{"formula": "C15 YRh2", "xc": "SCAN", "unit-cell edge length a [Å]": 7.467, "measured": "a = 7.489 Å (C15 (MgCu2 type))"}
{"formula": "trirutile cobalt antimonate", "xc": "rVV10", "unit-cell edge length a [Å]": 4.732, "unit-cell parameter c [Å]": 9.575, "measured": "a = 4.65, c = 9.276 Å (trirutile)"}
{"formula": "B2 YRh", "sg": "Pm-3m", "xc": "PBE+D3", "unit-cell edge length a [Å]": 3.391, "measured": "a = 3.409 Å"}
{"formula": "CsSnI3 (cesium tin iodide)", "sg": "Pnma", "xc": "DFT (r2SCAN)", "remark": "it relaxed far from the starting structure", "unit-cell edge length a [Å]": 8.873, "unit-cell parameter c [Å]": 8.580, "measured": "a = 10.35, b = 4.763, c = 17.684 Å (300 K, X-ray diffraction, on the paper's own axes)"}
{"formula": "zinc aluminate spinel", "sg": "Fd-3m", "xc": "rVV10", "unit-cell edge length a [Å]": 8.196, "measured": "a = 8.085 Å (gahnite, spinel, 299 K, X-ray diffraction)"}
{"formula": "RhSi (rhodium silicide)", "sg": "P21/c", "xc": "DFT-PBEsol", "unit-cell edge length a [Å]": 4.573, "b-axis length [Å]": 4.571, "unit-cell parameter c [Å]": 5.533, "angle β between lattice vectors a and c [deg]": 116.11, "measured": "a = 4.589, b = 4.573, c = 5.524 Å (powder, on the paper's own axes)"}
{"formula": "C14 YOs2", "sg": "P63/mmc", "xc": "LAK", "unit-cell edge length a [Å]": 5.350, "unit-cell parameter c [Å]": 8.920, "measured": "a = 5.307, c = 8.79 Å (hexagonal Laves C14, MgZn2-type, 300 K, powder XRD)"}
{"formula": "Cs2In2(Te4O10)(TeO3)2", "sg": "P-1", "xc": "DFT-PBEsol", "unit-cell edge length a [Å]": 5.806, "b-axis length [Å]": 7.799, "unit-cell parameter c [Å]": 11.172, "interaxial angle alpha [deg]": 78.56, "γ [deg]": 70.90}
{"formula": "La3Se4", "sg": "I-43d", "xc": "rev-vdW-DF2", "unit-cell edge length a [Å]": 9.036, "measured": "a = 9.06 Å (diffraction)"}
{"formula": "Tl2Cd2(SO4)3", "sg": "P213", "xc": "vdW-DF-cx", "unit-cell edge length a [Å]": 10.317, "measured": "a = 10.374 Å (diffraction)"}
{"formula": "calcite-type zinc carbonate", "xc": "vdW-DF2", "unit-cell edge length a [Å]": 4.777, "unit-cell parameter c [Å]": 15.437, "measured": "a = 4.653, c = 15.025 Å (diffraction)"}
{"formula": "Rb (rubidium)", "sg": "Im-3m", "xc": "RPBE", "unit-cell edge length a [Å]": 5.859, "measured": "a = 5.705 Å (bcc, 293 K)"}
{"formula": "C14 Laves phase NbFe2", "sg": "P63/mmc", "xc": "DFT (r2SCAN)", "unit-cell edge length a [Å]": 4.884, "unit-cell parameter c [Å]": 7.947, "measured": "a = 4.84, c = 7.88 Å (C14)"}
{"formula": "Sr2SnSe5", "sg": "P21212", "xc": "revPBE+D3", "unit-cell edge length a [Å]": 12.070, "b-axis length [Å]": 16.328, "unit-cell parameter c [Å]": 8.442, "measured": "a = 12.057, b = 16.583, c = 8.639 Å (293 K, diffraction, on the paper's own axes)"}
{"formula": "KLuW2O8", "sg": "C2/c", "xc": "AM05", "unit-cell edge length a [Å]": 10.714, "b-axis length [Å]": 10.299, "unit-cell parameter c [Å]": 7.473, "angle β between lattice vectors a and c [deg]": 131.04, "measured": "a = 10.576, b = 10.214, c = 7.487 Å (single crystal, single-crystal X-ray diffraction, on the paper's own axes)"}
{"formula": "CsErZnTe3", "sg": "Cmcm", "xc": "vdW-DF2", "unit-cell edge length a [Å]": 4.555, "b-axis length [Å]": 17.236, "unit-cell parameter c [Å]": 11.998, "measured": "a = 4.36, b = 16.706, c = 11.534 Å (153 K, diffraction, on the paper's own axes)"}
{"formula": "marshite (copper(I) iodide)", "xc": "vdW-DF2", "unit-cell edge length a [Å]": 6.310, "measured": "a = 6.04 Å (cF8)"}
{"formula": "Li2SiO3 (lithium metasilicate)", "sg": "Cmc21", "xc": "HSE06+D3", "unit-cell edge length a [Å]": 9.238, "b-axis length [Å]": 5.292, "unit-cell parameter c [Å]": 4.605, "measured": "a = 9.394, b = 5.404, c = 4.649 Å (298 K, diffraction, on the paper's own axes)"}
{"formula": "orthorhombic lithium thioindate", "xc": "hybrid DFT (HSE06)", "unit-cell edge length a [Å]": 6.951, "b-axis length [Å]": 8.105, "unit-cell parameter c [Å]": 6.511, "measured": "a = 6.874, b = 8.033, c = 6.462 Å (orthorhombic wurtzite-type (beta-NaFeO2 type), Pna21 setting, X-ray diffraction, on the paper's own axes)"}
{"formula": "tetragonal sodium thioantimonate", "xc": "PBE0", "unit-cell edge length a [Å]": 7.172, "unit-cell parameter c [Å]": 7.340, "measured": "a = 7.16, c = 7.291 Å (tetragonal, powder, structural analysis from earlier work)"}
{"formula": "RhSb3 (rhodium triantimonide)", "sg": "Im-3", "xc": "r2SCAN-L", "unit-cell edge length a [Å]": 9.370, "measured": "a = 9.229 Å (skutterudite, 298 K)"}
{"formula": "Ba3Tb2P4S16", "sg": "Pbcn", "xc": "DFT-PBE", "unit-cell edge length a [Å]": 19.419, "b-axis length [Å]": 10.439, "unit-cell parameter c [Å]": 12.803, "measured": "a = 19.113, b = 10.261, c = 12.616 Å (293 K, diffraction, on the paper's own axes)"}
{"formula": "orthorhombic gadolinium aluminate", "xc": "vdW-DF-cx", "unit-cell edge length a [Å]": 5.315, "b-axis length [Å]": 7.446, "unit-cell parameter c [Å]": 5.245, "measured": "a = 5.29, b = 7.44, c = 5.25 Å (powder XRD, on the paper's own axes)"}
{"formula": "BaSi2O5 (barium disilicate)", "sg": "Pnma", "xc": "PBE0", "unit-cell edge length a [Å]": 13.557, "b-axis length [Å]": 7.714, "unit-cell parameter c [Å]": 4.663, "measured": "a = 13.53, b = 7.69, c = 4.63 Å (diffraction, on the paper's own axes)"}
{"formula": "PrAs", "sg": "Fm-3m", "xc": "DFT-PBEsol", "unit-cell edge length a [Å]": 6.002, "measured": "a = 6 Å (NaCl type (B1))"}
{"formula": "CoP2", "sg": "P21/c", "xc": "DFT-PBE", "unit-cell edge length a [Å]": 5.539, "b-axis length [Å]": 5.545, "unit-cell parameter c [Å]": 5.613, "angle β between lattice vectors a and c [deg]": 114.35, "measured": "a = 5.55, b = 5.54, c = 5.61 Å (powder, on the paper's own axes)"}
{"formula": "Sr(NO3)2 (strontium nitrate)", "sg": "Pa-3", "xc": "PBE0", "unit-cell edge length a [Å]": 7.845, "measured": "a = 7.81 Å (diffraction)"}
{"formula": "Rb3Sb2Br9", "sg": "P-3m1", "xc": "BLYP", "unit-cell edge length a [Å]": 8.283, "unit-cell parameter c [Å]": 10.131, "measured": "a = 7.939, c = 9.718 Å (diffraction)"}
{"formula": "LiOH (lithium hydroxide)", "sg": "P4/nmm", "xc": "DFT-PBE", "unit-cell edge length a [Å]": 3.568, "measured": "a = 3.56, c = 4.34 Å (tetragonal)"}
{"formula": "skutterudite CeOs4P12", "xc": "optB86b-vdW", "unit-cell edge length a [Å]": 8.103, "measured": "a = 8.075 Å (skutterudite)"}
{"formula": "Sr2Co2O5", "sg": "Ima2", "xc": "DFT-PBEsol", "unit-cell edge length a [Å]": 15.774, "b-axis length [Å]": 5.380, "unit-cell parameter c [Å]": 5.342, "measured": "a = 5.47, b = 5.574, c = 15.745 Å (brownmillerite, on the paper's own axes)"}
{"formula": "PrB6 (praseodymium hexaboride)", "sg": "Pm-3m", "xc": "rVV10", "unit-cell edge length a [Å]": 4.152, "measured": "a = 4.13 Å (cubic, X-ray diffraction)"}